DFT results

Within r²SCAN+rVV10, Ge1 Sb2 Se4 (R3m) is found to have a lowest optical-branch frequency at the BZ center (negative for an imaginary mode) of 36.80 cm⁻¹.

Experiment gives CsCl (Pm-3m) at ambient pressure a band gap of 8.3 eV. rock-salt cesium chloride (P = 2 GPa) was studied in rSCAN, where its computed minimum vertical band gap equals 5.678 eV.

ordered GeS0.5Te0.5 (Cm) (under uniaxial strain of +2.4% in the [100] direction, other dimensions fixed) was studied in PBE, where its average nearest-neighbor distance equals 2.596 Å and its minimum first-shell coordination distance d_min of Ge equals 2.490 Å.

Al4 As1 N1 Sb2 (R3m) (with the lattice vectors of Ga4NAsSb2) was studied in PBE, where its computed bandgap energy equals 0.00 eV.

Within LDA, B1 Ga2 P3 (Cc) is found to have an enthalpy of formation of -0.33 eV atom⁻¹.

Within PBEsol, Zn5Se2Te3 (R3m) (-3.6% biaxial strain in the (0001) plane, other dimensions held) is found to have a computed bandgap energy of 0.58 eV.

When Ti2N (P42/mnm) is measured, the density is 4.91 g/cm³ (X-ray density). Within r2SCAN, Ti2N (R-3m) is found to have a D_calc of 4.857 g/cm3, an average nearest-neighbor distance of 2.075 Å, an a of 3.013 Å, a c lattice constant of 14.32 Å and a ⟨d⟩ from the Ti site to its 3 NNs of 2.075 Å.

Within r2SCAN, Co3 Li4 Mn1 O8 (R-3m) (remark: doubtful: it includes the strain energy of another functional's geometry) is found to have a ΔE (vs. P2/m phase) of 34.03 meV atom⁻¹.

Within GW (G0W0 from PBE), Be1 Cd1 Hg1 Te3 (P3m1) is found to have a computed bandgap energy of 0.86 eV.

In the lab, Ag (Fm-3m) at ambient pressure shows a plasma energy of 9.12 eV (Drude model). Within r2SCAN, silver (P = 7.5 GPa) is found to have a density of states within about 0.2 eV of the Fermi energy of 0.246 states/eV per atom, an avg. Fermi velocity vF of 15.02 10⁵ m/s, a ħω_p (directional average) of 9.578 eV and a ρ0λ averaged over transport directions of 8.194 10⁻¹⁶ Ω m².

MnFeCo3Ni3 (P-4m2) was studied in MEAM (force field), where its Hill-averaged shear modulus GH equals 76.84 GPa, its E_VRH equals 203.7 GPa, its elastic stiffness constant C11 equals 264.8 GPa, its elastic stiffness constant C12 equals 168.3 GPa, its elastic stiffness constant C13 equals 154.8 GPa and its elastic stiffness constant C33 equals 266.6 GPa.

Within PBEsol, Al4AsSb3 (Amm2) is found to have a lowest optical-branch frequency at the BZ center (negative for an imaginary mode) of 46.32 cm⁻¹.

2H-Si0.5Ge0.5 was studied in SevenNet-l3i5 (machine-learned potential), where its Hill-averaged shear modulus GH equals 38.51 GPa, its E_VRH equals 98.05 GPa, its ΔE (vs. Pmm2 phase) equals 32.98 meV atom⁻¹, its Poisson's ratio νH in the Hill approximation equals 0.273, its theoretical Vickers hardness (Hv, empirical model) equals 5.816 GPa and its longitudinal wave velocity of the polycrystalline aggregate equals 5.686 km/s.

Measurements on NiGe (Pnma) find a volume of 13.40 Å³/atom (diffraction). Within PBE, orthorhombic nickel germanide is found to have an atomic volume of 13.7 Å^3/atom.

O6 Pb1 Sc2 Sn1 (P4/mmm) was studied in PBE, where its D_calc equals 6.184 g/cm3, its average nearest-neighbor distance equals 2.198 Å, its a equals 4.094 Å, its c lattice constant equals 8.198 Å and its ⟨d⟩ from the Sn site to its 12 NNs equals 2.776 Å.

Within r2SCAN, antiperovskite Y3InC (under biaxial strain of +2.4% in the (110) plane) is found to have an E_strain of 15.90 meV atom⁻¹ and a direction-averaged in-plane stress σip (positive for tension) of 4.309 GPa.

Within PBE, Mn3 Ni2 Pt3 (P4mm) (remark: not the ground state) is found to have a density of states within about 0.2 eV of the Fermi energy of 0.892 states/eV per atom, a spin polarization near the Fermi level of 1.25 % and a largest local magnetic moment (spin contribution) of 3.645 Bohr magnetons.

In the lab, WSSe (alloy, P63/mmc) shows an optical gap of 1.77 eV (1 layer, micro-photoluminescence peak). Within optB88-vdW, WSSe (P-3m1) (-1% biaxial strain in the (0001) plane) is found to have a computed minimum vertical band gap of 1.333 eV.

Within MACE-MPA-0+D3(BJ) (machine-learned potential), Al4S3Se3 (P2/m) (+0.75% uniaxial strain along [100]) is found to have an E_strain of 0.386 meV atom⁻¹ and a uniaxial stress σ (positive in tension) of 0.829 GPa.

Ir5 Pt1 W6 (Pmm2) (P = 2.5 GPa) was studied in PBE, where its density of states within about 0.4 eV of the Fermi energy equals 0.571 states/eV per atom.

Within PBE, Al3 O6 Sc1 (P-3m1) (P = 12 GPa) is found to have a computed bandgap energy of 4.16 eV.

Ca1 O2 S1 Sn1 (P4/mmm) was studied in revPBE (remark: doubtful), where its density of states within about 0.2 eV of the Fermi energy equals 0.051 states/eV per atom.

Within HSE06, Al1 In2 P3 (P3m1) (uniaxial strain ε = -1.6% along [0001]) is found to have a computed minimum vertical band gap of 2.010 eV.

Within r²SCAN+D3(BJ), a two-dimensional crystal of Bi4 Sb2 Te9 (in-plane εxx = εyy = +1%) is found to have an E_strain of 1.567 meV atom⁻¹ and an average in-plane stress (tensile positive) of 0.756 N/m.